DFT results

At the r2SCAN level, the (110) surface of TaNbC2 (space group P4/mmm) (6.6 Å film) shows a work function of 3.39 eV.

At the PBE level, ordered TiTa$_{0.5}$Nb$_{0.5}$O$_{4}$ (space group Immm) (remark: doubtful: it includes the strain energy of another functional's geometry) shows a formation energy of -2.80 eV per atom.

At the PBEsol level, Ga2AsBr (space group Pmn2_1) (remark: doubtful) shows a mean electronic relative permittivity of 10.67 and a long-wavelength refractive index (mean over directions) of 3.266.

At the r²SCAN+rVV10 level, Ti$_{2}$WHf$_{2}$C$_{5}$ (space group R3m) shows a formation energy of -0.87 eV per atom.

According to PBE+D4, the point defect $\mathrm{V_{C}}$[0] in wurtzite SiC (under +1.5% of biaxial strain in the (0001) plane, 36-atom cell, C-rich) (remark: doubtful: it includes the strain energy of another functional's geometry) has a formation energy of 4.99 eV.

According to PBE, Sn$_{3}$Si$_{3}$CGe$_{5}$ (space group P3m1) has a density of states within about 0.4 eV of the Fermi level of 0.116 states/eV per atom.

According to r²SCAN+rVV10, the point defect $\mathrm{B_{C}}$ in ordered Hf$_{0.5}$Zr$_{0.5}$C (space group R$\bar{3}$m) (1 in 32) (remark: doubtful: the k-mesh, or the interpolation on it, may be too coarse) has a density of states within about 0.4 eV of the Fermi level of 0.110 states/eV per atom.

According to LDA, a (100)-oriented surface of ordered Si$_{2.5}$Ge$_{1.5}$C (space group Imm2) (5.2 Å film) has a density of states within about 0.2 eV of the Fermi level of 0.285 states/eV per atom.

At the PBE level, InAlS3 (space group R32) shows an elastic Debye temperature of 358.5 K.

According to PBEsol, ordered NaAgS$_{0.5}$Te$_{0.5}$ (space group P4mm) has a highest zone-centre vibration of the computed cell of 200.1 cm⁻¹.

At the PBEsol level, a (11$\bar{2}$0)-oriented surface of ordered In$_{0.5}$Al$_{0.5}$As$_{0.5}$Sb$_{0.5}$ (space group R3m) (3.9 Å film) shows an ionization potential of 4.93 eV.

According to r2SCAN, a (001)-oriented surface of GaLiO$_{2}$ (space group I4$_{1}$/amd) (4.3 Å film) has an ionization potential of 6.00 eV.

According to PET-OMat-S+D3(BJ) (machine-learned potential), a (110)-oriented surface of SnTiS$_{4}$ (space group Imma) (7.5 Å film) has a surface energy of 0.55 J/m².

According to PET-MAD-S 1.6 (machine-learned potential), a (11$\bar{2}$0)-oriented surface of CuPt-ordered InAs$_{0.5}$Sb$_{0.5}$ (space group R3m) (4.5 Å film) has a surface energy of 0.42 J/m².

According to PBE, Ca3NSb (space group Pm-3m) has a volume of 23.2 Å³ per atom. In experiments on it, the volume is 22.87 Å³/atom (diffraction).

At the r2SCAN level, the point defect $\mathrm{Ta_{W}}$[0] in Ta$_{3}$W$_{2}$ (space group Fmmm) (35-atom cell) shows a density of states within about 0.4 eV of the Fermi level of 0.869 states/eV per atom.

At the r²SCAN+D3(BJ) level, a two-dimensional crystal of ordered Cd$_{0.5}$Zn$_{0.5}$ClBr (space group Cm) (2 layers) shows a hole mass (harmonic mean over directions) of 0.856 m_e.

At the LDA level, the point defect $\mathrm{As_{Si}}$ (site 2 of 2) in Ge$_{6}$Si (space group Cm) (1 in 6) (remark: doubtful: it includes the strain energy of another functional's geometry) shows a substitution energy of 0.35 eV.

According to r2SCAN, Pd$_{3}$PtGe$_{2}$Si$_{2}$ (space group Pm) has a formation energy of -0.49 eV per atom.

At the r2SCAN level, a two-dimensional crystal of MoSeS (space group C2/m) (2 layers) shows an ionization potential of 5.39 eV.

According to PET-MAD-S 1.6 (machine-learned potential), YAlIn2 (space group P4/mmm) has a bulk modulus of 61 GPa.

At the SevenNet-l3i5 (machine-learned potential) level, the (10-10) surface of InGa5As6 (space group P31m) (18.2 Å film) shows a surface energy of 0.47 J/m².

At the PBE level, NbPb$_{2}$AlO$_{6}$ (space group Pmm2) shows a lattice constant a of 3.956 Å, a lattice constant b of 7.879 Å, a lattice constant c of 4.067 Å, a density of 8.256 g/cm³, a mean distance to the nearest neighbour of 2.039 Å and a mean distance from Al to its 5 nearest neighbours of 1.959 Å.

According to HSE06+D3(BJ), a (110)-oriented surface of LiAsSe$_{2}$ (space group C2/m) (5.4 Å film) has an ionization potential of 5.41 eV.

According to r2SCAN, the (11-20) surface of AlBNP (space group P3m1) (11.1 Å film) has an electron affinity of 3.24 eV.

At the TPSS level, ordered CdSe$_{0.2}$Te$_{0.8}$ (space group Cm) shows a mean electron effective mass of 0.08 electron masses.

According to LDA, PbBr$_{2}$ (space group Cmce) (remark: doubtful: a label or description may not fit the structure that was computed) has a theoretical smallest direct gap of 2.297 eV. Measurements on PbBr2 (Pnma) find an optical gap of 3.97 eV (8 K, polarized reflectance).

According to PBE, the (010) surface of GeSiO4 (space group Pc) (7.1 Å film) (remark: doubtful: it includes the strain energy of another functional's geometry) has a surface energy of 1.36 J/m².

According to PBE, the point defect $\mathrm{V_{Zn}}$[0] in spinel Al$_{2}$ZnS$_{4}$ (28-atom cell, from the pure elements) has a formation energy of 3.71 eV.

At the PBEsol level, the point defect $\mathrm{Cl_{N}}$ (site 5 of 7) in Ti$_{4}$ZrHf$_{2}$N$_{7}$ (space group I4mm) (7.14% Cl) shows a density of states within about 0.4 eV of the Fermi level of 0.389 states/eV per atom.

According to PBEsol, a (11$\bar{2}$0)-oriented surface of LuTe (space group P6$_{3}$/mmc) (10.0 Å film) has a surface energy of 0.88 J/m².

According to PBE, a (001)-oriented surface of RuTiSi (space group Pnma) (3.6 Å film) has a work function of 3.91 eV.